Benchmark for CsPrZnTe3 (Cmcm)

Volume: calculated: HSE06+D3 35.51 Å³/atom; r2SCAN+rVV10 37.51 Å³/atom; r²SCAN 38.98 Å³/atom | experiment: 37.15 Å³/atom (153 K, diffraction)
Density: calculated: r²SCAN 5.13 g/cm³; r2SCAN+rVV10 5.33 g/cm³; HSE06+D3 5.63 g/cm³ | experiment: 5.379 g/cm³ (orthorhombic, 153 K, calculated from X-ray cell)